HfGeO4 (P-421m) by HSE06 → volume 10.9 Å³/atom; vs experiment: HfGeO4 (I41/a): volume = 10.34 Å³/atom (diffraction)
triclinic K2Al2SeS3 (P1, no. 1) by r²SCAN → volume 27.6 Å³/atom
tetragonal SnZrO3 (P4mm, no. 99) by PBEsol → volume 14.2 Å³/atom
monoclinic ScCr2Te4 (C2/m, no. 12) by PBEsol → volume 25.0 Å³/atom